Computed values

Q: What does SCAN+rVV10 give for VClBr<sub>3</sub> (Pmn2<sub>1</sub>)?
A: The largest local magnetic moment (spin contribution) is 1.056 Bohr magnetons.

Q: What does PBEsol+DMFT give for BaNiPF (P4/nmm) ((001) plane strained biaxially by +0.8%)?
A: The maximum long-time d-shell magnetic moment in the paramagnetic phase is 0.028 Bohr magnetons, the maximum instantaneous local moment of a d shell is 0.917 Bohr magnetons and the ratio of the quasiparticle effective mass to the band mass is 1.115.

Task: estimate the DFT (LDA) result for Mg<sub>2</sub>NiPd (Fm-3m).
Answer: enthalpy of formation -0.42 eV/atom

Q: What does SevenNet-0+D3(BJ) (machine-learned potential) give for dehydroxylated pyrophyllite (Al2Si4O11) (P-1) (+2.25% biaxial strain in the (001) plane)?
A: The mean atomic volume is 13.7 Å³ per atom.
In the lab, unstrained Al2Si4O11 (P-1) shows a volume of 13.02 Å³/atom (diffraction).